{"formula": "InGa3N2As2", "sg": "R3m", "case": "under 12 GPa pressure", "xc": "PBEsol", "calculated bandgap energy [eV]": 0.00}
{"formula": "CdMg7S6Se2", "sg": "P3m1", "xc": "PBEsol", "V/N [Å3/atom]": 23.7}
{"formula": "AlSeCl", "sg": "Pmmn", "case": "under 0.5 GPa pressure", "xc": "HSE06+D3", "remark": "doubtful: two programs disagree under rev-vdW-DF2", "calculated bandgap energy [eV]": 2.09}
{"formula": "Mn6S3SeTe2", "sg": "Cm", "xc": "PBEsol", "average distance from the Mn site to its 4 nearest neighbors [Å]": 2.522}
{"formula": "NaLiTa2O6", "sg": "R3", "case": "R3 ordering, 23% unlike pairs", "xc": "PBEsol", "V/N [Å3/atom]": 12.2}
{"formula": "In3Al2As5", "sg": "C2/m", "xc": "WC", "average DOS within approximately ±0.2 eV of the Fermi level [states/eV per atom]": 0.499}
{"formula": "Rb4AuI2Cl", "sg": "P-1", "xc": "PBEsol", "V/N [Å3/atom]": 43.5}
{"formula": "Heusler TiCo2Al", "observed": "saturation moment per atom = 0.185 μB", "xc": "HSE06", "remark": "doubtful", "magnetic moment [μ_B/atom]": 0.25}
{"formula": "Pb3Ge6C", "sg": "R3m", "case": "keeping the Sn3Ge6C lattice", "xc": "EV93", "calculated bandgap energy [eV]": 0.00}
{"formula": "RhPtAl2", "sg": "P4/mmm", "xc": "HSE06", "calculated bandgap energy [eV]": 0.00}
{"formula": "Sr2LaSnO", "sg": "P4/mmm", "xc": "SevenNet-0 (machine-learned potential)", "wavenumber of the lowest-lying optical phonon at the Brillouin zone centre (negative if imaginary) [cm⁻¹]": 49.44}
{"formula": "Sr2OTe", "sg": "P4/nmm", "case": "at 2 GPa", "xc": "MS2", "median optical transition energy [eV]": 5.950}